Calculated properties

At the DFT (r2SCAN) level, ordered Ga0.5Al0.5S in C2/c, #15 shows a shear modulus of 6 GPa and a Young's modulus of 16 GPa.

According to spin-polarised G0W0@HSE06 (with r2SCAN+U's spin-orbit coupling added), MoBO3 in R-3c, #167 (start: HSE06) has a band gap by G0W0 from HSE06 with spin-orbit coupling of 3.96 eV, a splitting of the conduction edge between the spins by G0W0 from HSE06 with spin-orbit coupling of 0.00 eV and a margin from the conduction edge up to the lowest empty d level by G0W0 from HSE06 with spin-orbit coupling of 0.00 eV.

At the DFT (r2SCAN) level, YMn2H6 in F-43m, #216 shows a computed least direct gap of 1.59 eV.

At the DFT (r2SCAN) level, Hf5Te4 in I4/m, #87 shows a shear modulus of 37 GPa and a Young's modulus of 98 GPa.

At the DFT (r2SCAN) level, Ni2Ga2Al(0001) in P-3m1, #164 (NSP calculation) shows a surface energy of 1.62 J/m2.

In the lab, LaAlO3 (Pm-3m) shows a volume of 11.11 Å³/atom (diffraction). According to DFT (r2SCAN), lanthanum aluminate (LaAlO3) in I4/mcm, #140 has a volume of 10.9 Å³/atom.

According to DFT (r2SCAN), MgIr2O4 in Fd-3m, #227 has a density of 9.66 g/cm³, an energy above competing phases of 261 meV/atom and a cohesive energy of 5.10 eV/atom.

According to DFT (r2SCAN), Ti7NbN8 in Fm-3m has a volume of 9.7 Å³/atom.

According to DFT (r2SCAN), Hf2Mo3Si(10-12) in P63/mmc, #194 has a surface energy of 2.61 J/m2.

At the DFT (r2SCAN) level, rutile-type manganese(II) fluoride shows a magnetic moment of 0.00 μB/atom.

According to r2SCAN+U, AlCrV2O8 in P-1, #2 has a shear modulus of 81 GPa and a Young's modulus of 210 GPa.

At the r2SCANh level, Pb4La4Ti7O24 in P3, #143 shows an electronic permittivity of 5.90, a lowest optical vibration at Γ of -54 cm⁻¹ and a highest vibration at Γ, with the longitudinal shift of 811 cm⁻¹.

At the DFT (r2SCAN) level, hexagonal copper(II) sulfide(11-20) shows a work function of 5.46 eV.

According to vdW-DF3-opt2, Li4Bi3 in P4/mmm, #123 has a volume of 23.6 Å³/atom.

According to DFT (r2SCAN), TbZrSe2 in R-3m has a shear modulus of 39 GPa and a Young's modulus of 103 GPa.

At the r2SCAN, without spin-orbit coupling level, Li3CdZn2In3As3P3 in Pmm2, #25 shows an electron effective mass of 0.08 m_e.

According to DFT (r2SCAN), Fe4Pd5 in I4/mmm, #139 has a density of 10.02 g/cm³, an energy above competing phases of 44 meV/atom, a cohesive energy of 4.44 eV/atom and a states at Fermi level of 0.89 per eV per atom.

According to strained cells' stresses (r2SCAN+rVV10), ZrBr2 in R-3m (temperature: 600, bands: hse06, carriers: electrons, doping: 19) has a longitudinal modulus, as AMSET was given it of 65 GPa.

According to DFT (r2SCAN), Mg2Ti8N11 in P-1, #2 has a bulk modulus of 244 GPa.

At the strained cells' stresses (r2SCAN+rVV10) level, AgAuSb2Te2 in Cc (temperature: 600, bands: hse06, carriers: holes, doping: 19) shows a longitudinal modulus, as AMSET was given it of 63 GPa.

At the r2SCAN+rVV10 level, HgWS2 in P-3m1, #164 shows a volume of 19.8 Å³/atom.

According to DFT (r2SCAN), Li2AcAlS4 in I-42m, #121 has a magnetic moment of 0.00 μB/atom.

At the DFT (r2SCAN) level, Sc4SbSeBr4 in P2/m shows a bulk modulus of 21 GPa.

At the DFT (r2SCAN) level, terbium metaborate (TbB3O6) in Pbcn, #60 (remark: 4f levels left out) shows a computed band gap of 5.97 eV.